Calculated properties

Crystal, Symmetry, observed, Functional, Remark, Magnetic moment per atom [Bohr magnetons per atom]
MoRu8, I4/mmm, -, DFT (r2SCAN), -, 0.00
hexagonal gallium(III) nitride, -, -, DFT (r2SCAN), -, 0.00
ErAl3Ge3, R-3, -, hybrid DFT (HSE06), 4f moments left out, 0.00
Fe3Se4S2, Pm, -, DFT (r2SCAN), -, 0.00
Sc2TeI2, R-3m, -, r2SCAN+D4, -, 0.00
Ca2LaCuF8, I4/mmm, -, DFT (r2SCAN), -, 0.00
Co3Sn2S2, R-3m, "saturation moment per atom 0.1412 μB (single crystal, 50 K, saturation magnetisation from M-H loop)", DFT (r2SCAN), the magnetic order is undecided, 0.14
AgGaTeSe, Cc, -, DFT (r2SCAN), -, 0.00
Nb5W3, P4/mmm, -, DFT (r2SCAN), -, 0.00
LiMgIn, P63/mmc, -, DFT (r2SCAN), -, 0.00
Bi6TaO12, R-3, -, r2SCAN+rVV10, -, 0.00
tungsten aluminum boride (WAlB), Cmcm, -, DFT (r2SCAN), -, 0.00
La3Pt4Zn4, Immm, -, DFT (r2SCAN), -, 0.00
LaAu3Si2, P6/mmm, -, DFT (r2SCAN), the magnetic order is undecided, 0.05
Y2MgPd3, P4/mmm, -, DFT (r2SCAN), -, 0.00
BeSiAsP, Cc, -, r2SCAN+rVV10, -, 0.00
Mn12Ru17, I-43m, -, DFT (r2SCAN), -, 0.00
AgMg3Se4, Pm-3m, -, r2SCAN+rVV10, -, 0.00
ZrFe3, Pm-3m, -, DFT (r2SCAN), -, 1.45
Ca3Zn2Ge3, Cmcm, -, DFT (r2SCAN), -, 0.00
Ba3ZnO4, Cmc21, -, DFT (r2SCAN), -, 0.00
CsGeTaS5, P-1, -, r2SCAN+rVV10, -, 0.00
lithium arsenide (Li3As), P63/mmc, -, HSE06+D3, -, 0.00
Y2Ni2Sn, Immm, -, DFT (PBEsol), -, 0.00